Computed values

Calculations on MoNiSi (F-43m, No. 216) (on the lattice of TaNiSi) with DFT-PBEsol yield a magnetic moment of 0.53 μB/atom.

With PBE+U, we obtain for AgCdVF6 (P-31c) a magnetic moment of 0.22 μB/atom.

With DFT-PBEsol, we obtain for TiVO4 (Pmn21, No. 31) (+0.5% biaxial strain in the (001) plane) a magnetic moment of 0.17 μB/atom.

With DFT-PBE, we obtain for RuMnSe4 (Cmmm, No. 65) a magnetic moment of 0.47 μB/atom.

With DFT-PBEsol, we obtain for Co3Pd (R-3m) a magnetic moment of 1.33 μB/atom.

With DFT-HSE06, we obtain for RuWO5 (I4mm) a magnetic moment of 0.16 μB/atom.

Calculations on TaVO4 (Cmmm) (on the lattice of TaNbO4) with DFT-HSE06 yield a magnetic moment of 0.33 μB/atom.

With DFT-PBEsol, we obtain for Fe3Sn (Fm-3m, No. 225) a magnetic moment of 1.64 μB/atom. Experiment gives Fe3Sn (P63/mmc) a saturation moment per atom of 1.7 μB (single crystal, 2 K, SQUID magnetometry).

With LDA+U, we obtain for MnNiF4 (Cmmm, No. 65) (on the lattice of FeNiF4) a magnetic moment of 1.17 μB/atom.

Calculations on Cu3V2CoO6 (C2, No. 5) with PBE+U yield a magnetic moment of 0.50 μB/atom.

With DFT-PBE, we obtain for FeI3O9 (P63, No. 173) (+2.4% uniaxial strain along [0001]) (remark: not the ground state; doubtful) a magnetic moment of 0.38 μB/atom.

Calculations on Bi2RuFeO6 (C2/m, No. 12) (at 3 GPa) with DFT-HSE06 yield a magnetic moment of 0.60 μB/atom.

Calculations on B2 TiCu (Pm-3m) with DFT (LDA) yield a magnetic moment of 0.23 μB/atom.

Calculations on Rb2CrSn3O9 (P63/mmc, No. 194) with DFT-r2SCAN yield a magnetic moment of 0.13 μB/atom.

With DFT-PBEsol, we obtain for O3-NaNiO2 (R-3m) a magnetic moment of 0.25 μB/atom.

Calculations on Co3ZnF8 (P2/m) (-1.5% uniaxial strain along [010]) with DFT-PBEsol yield a magnetic moment of 0.75 μB/atom.

Calculations on LaCo2Si (R-3m, No. 166) (on the lattice of LaPt2Si) with DFT-PBEsol yield a magnetic moment of 0.10 μB/atom.

Calculations on VMn3O8 (Pmmm) (+1% biaxial strain in the (010) plane) with DFT-PBE yield a magnetic moment of 0.31 μB/atom.

Calculations on Sr2TiVO6 (P4/mmm, No. 123) (+1.5% shear strain between [100] and [001]) with DFT-r2SCAN yield a magnetic moment of 0.10 μB/atom.

Calculations on MnSbS3 (C2/m) with rev-vdW-DF2 yield a magnetic moment of 0.00 μB/atom.

With MS2, we obtain for MgCu2TiO4 (P-6m2, No. 187) (remark: doubtful) a magnetic moment of 0.08 μB/atom.

Calculations on EuTe (europium telluride) (Fm-3m, No. 225) (+2% uniaxial strain along [111], other dimensions held) with DFT-PBE yield a magnetic moment of 3.49 μB/atom.

With LAK, we obtain for LaMnO3 (Pm-3m) a magnetic moment of 0.80 μB/atom.

Calculations on quadruple perovskite Mn7HgO12 (R-3, No. 148) with DFT-r2SCAN yield a magnetic moment of 1.35 μB/atom.